Simulation summary

Cs2 F3 Na1 [P3̄m1] | PET-MAD-S 1.6 (machine-learned potential) | elastic constant C11 31.11 GPa | elastic constant C12 30.56 GPa | elastic constant C13 21.80 GPa | elastic constant C33 47.38 GPa | elastic constant C44 17.44 GPa
Cl3 I3 Rb2 S1 [R3m] | PBEsol | theoretical electronic band gap 0.99 eV
Ba-I | r2SCAN | density of states within about 0.2 eV of the Fermi energy 1.249 states/eV per atom | Fermi-surface average of vF 3.777 10⁵ m/s | modulus of rigidity (Hill average) 6.15 GPa | Young's modulus E in the Hill approximation 14.84 GPa | elastic constant C11 12.84 GPa | elastic constant C12 6.19 GPa [expt.: shear modulus = 4.86 GPa (bcc, 298 K, annealed), Young's modulus = 12.7 GPa (293 K, low reliability), C11 = 12.6 GPa (single crystal), C12 = 8 GPa (single crystal)]
NiAs-type AlAs [P6₃/mmc] | LDA | density of states within about 0.2 eV of the Fermi energy 0.196 states/eV per atom | Fermi-surface average of vF 6.796 10⁵ m/s | total energy per atom referenced to the zinc-blende (B3) structure 185.4 meV atom⁻¹
N1 Nb1 [P6₃mc] | PBE | density of states within about 0.2 eV of the Fermi energy 0.301 states/eV per atom | Fermi-surface average of vF 3.339 10⁵ m/s
rock salt InN | rSCAN | theoretical lowest direct band-gap energy E_dir 1.312 eV [expt.: InN (wurtzite, P63mc): band gap = 0.69 eV (0 K)]
double perovskite Cs₂AgSbBr₆ [Fm3̄m] | LDA | mean atomic volume 32.4 Å³ per atom
Ni1 W1 [R3̄m] | EAM (force field) | modulus of rigidity (Hill average) 29.98 GPa | Young's modulus E in the Hill approximation 83.78 GPa | elastic constant C11 220.6 GPa | elastic constant C12 114.3 GPa | elastic constant C13 80.31 GPa | elastic constant C33 233.0 GPa
rock salt LaAs [Fm3̄m] | PBEsol | a-axis length 6.111 Å | density ρ 6.225 g/cc | ⟨dNN⟩ 3.055 Å [expt.: a = 6.13 Å (NaCl type (B1))]
Mo2 Se7 Te1 W2 [P3m1] | PET-MAD-S 1.6+D3(BJ) (machine-learned potential) | modulus of rigidity (Hill average) 27.03 GPa | Young's modulus E in the Hill approximation 66.56 GPa | elastic constant C11 165.8 GPa | elastic constant C12 30.43 GPa | elastic constant C13 7.46 GPa | elastic constant C33 39.61 GPa
LaBi2 [Cmce] | PW91 (remark: doubtful: it includes the strain energy of another functional's geometry) | formation energy from the elements -0.73 eV per atom
Cu1 H2 O2 Rb1 [C2] | PBEsol | conduction-band effective mass 0.78 m₀
Li1 Mo3 Se6 [P3̄m1], on the lattice of LiTi3Se6 | PBE | density of states within about 0.2 eV of the Fermi energy 0.709 states/eV per atom
Fe1 K2 Li1 O3 [Cmme] | r2SCAN | net spin moment 0.00 μB/atom
Co2 Ge1 Ni2 Si3 [Pm], -4.5% biaxial strain in the (100) plane | PBE | density of states within about 0.2 eV of the Fermi energy 0.395 states/eV per atom
calcite-type ScBO₃ [R3̄c], at 3 GPa | PBE | mean atomic volume 10.1 Å³ per atom [expt.: ScBO3 (R-3c) at ambient pressure: volume = 9.93 Å³/atom (diffraction)]